DFT results

hexagonal B2Ta by PBEsol (remark: doubtful) => arithmetic mean of the Voigt and Reuss shear moduli 212.8 GPa, Young's modulus E in the Hill approximation 522.6 GPa, second-order elastic constant C13 212.7 GPa, Hill-averaged Poisson ratio 0.228, speed of sound (longitudinal, polycrystalline) 6.980 km/s, v_t (polycrystal) 4.145 km/s; vs measured: shear modulus 228 GPa (powder), Young's modulus 551 GPa
ordered Hf0.5Zr0.5O2 (Cmmm) by SevenNet-0 (machine-learned potential) => total energy with respect to the I41/a structure -15.82 meV per atom
Cu2GaMn (F-43m) by PBEsol => bulk modulus B_0 140 GPa
Re8V (I4/mmm) by HSE06 => electronic DOS in a window of about ±0.2 eV centered on the Fermi energy 0.688 states/eV per atom
CaRb2Se4Sn2 (C2/m) by PBEsol => formation energy from the elements -1.05 eV atom⁻¹
NPdSSc (P4/mmm) by PET-OMat-S (machine-learned potential) => volume 14.3 Å³ per atom
As2Be4NaP (C2/m) by r2SCAN (remark: doubtful) => electron band mass 0.35 m_e
GaMgPd (I4mm) by PBEsol => bulk modulus B_0 94 GPa
Co2Ge4IrNi (Pm) by MACE-MPA-0 (machine-learned potential) => arithmetic mean of the Voigt and Reuss shear moduli 62.91 GPa, Young's modulus E in the Hill approximation 164.8 GPa, Hill-averaged Poisson ratio 0.310, speed of sound (longitudinal, polycrystalline) 4.849 km/s, v_t (polycrystal) 2.546 km/s, Debye characteristic temperature from elastic data 350.9 K
C10H8Br2Cl2N2Pt (P-1) by HSE06+D3(BJ) (remark: without LO-TO splitting) => maximum zone-center phonon frequency (no LO-TO splitting) 3244 cm^-1
HfCo2Ni2Ga3 (P-4m2) by MACE-MPA-0 (machine-learned potential) => bulk modulus B_0 162 GPa
CuNiPd2Sn4 (C2/m) by SevenNet-l3i5 (machine-learned potential) => arithmetic mean of the Voigt and Reuss shear moduli 15.98 GPa, Young's modulus E in the Hill approximation 45.33 GPa, Hill-averaged Poisson ratio 0.418, speed of sound (longitudinal, polycrystalline) 3.617 km/s, v_t (polycrystal) 1.359 km/s, Debye characteristic temperature from elastic data 170.8 K
GePb4S4Se (R3m) by HSE06 => theoretical bandgap energy 0.84 eV
ordered Mg0.5Hg0.25Cd0.25Te (P3m1) by r2SCAN => formation energy from the elements -0.71 eV atom⁻¹
PtZrSe3Te (Pm) by r²SCAN+rVV10 => density ρ 7.374 g/cm3, average nearest-neighbor distance ⟨d_NN⟩ 2.586 angstrom, a 6.162 angstrom, b 3.792 angstrom, c-axis length 6.272 angstrom, conventional unit cell angle β 90.52 deg
MgO5Sr4 (I4/mmm) by TPSS => theoretical min. direct gap 3.242 eV